DFT results

formula  space group  case  theory  result  measured
tetragonal YNbO4  P-4m2, No. 115  pressurized to 5 GPa  LAK  calculated Eg^dir 2.669 eV  YNbO4 (C2/c) at ambient pressure: band gap 4.1 eV (powder, absorption edge and luminescence excitation)
rhombohedral K2In3Ga3  R3m, No. 160  -  DFT (PBEsol)  enthalpy of formation 0.1 eV atom⁻¹  -